First-principles data

DFT (r2SCAN) gives Ag<sub>3</sub>Bi<sub>2</sub>S<sub>6</sub>Sb (P-3m1) an energy of formation of -0.28 eV/atom.

DFT (r2SCAN) gives omeiite (As<sub>2</sub>Os) (Pnnm) (remark: without LO-TO splitting) a top optical phonon of 323 cm-1.

PET-MAD-S 1.6 (machine-learned potential) predicts that BaO<sub>2</sub>SeZr (P4/mmm) (at 10 GPa) has a volume of 18.0 Å³/atom.

DFT (PBEsol) gives CuFeLa<sub>4</sub>O<sub>8</sub> (Cmmm) (-1.6% biaxial strain in the (010) plane) a density of states within about 0.4 eV of the Fermi level of 0.125 states/eV per atom, a spin polarisation near the Fermi level of -26.98 %, a largest spin moment on one atom of 2.650 μB, an energy relative to the unstrained cell of 7.674 meV/atom and a mean in-plane stress, positive in tension of -5.341 GPa.

DFT (PBE) predicts that Cd<sub>8</sub>PdV<sub>3</sub> (P4/mmm) (remark: not the ground state) has an energy of formation of 0.19 eV/atom.

DFT-LDA gives Sn4Ge2Se3Te3 (P2/m) a bulk modulus of 56 GPa.

DFT (PBE) predicts that CsLuHf2O6 (Pmm2) (remark: doubtful) has a hole mass (harmonic mean over directions) of 2.309 m_e.

DFT (r2SCAN) predicts that orthorhombic ZnSiN2 (Pna21) (+2.4% biaxial strain in the (010) plane) has a lattice constant a of 5.363 Å, a lattice constant b of 6.163 Å, a lattice constant c of 5.146 Å, a density of 4.744 g/cm³, a mean distance to the nearest neighbour of 1.823 Å and a shortest distance from Si to its first shell of neighbours of 1.746 Å. As measured, ZnSiN2 (Pna21) has a = 5.246, b = 6.28, c = 5.022 Å (powder XRD, on the paper's own axes).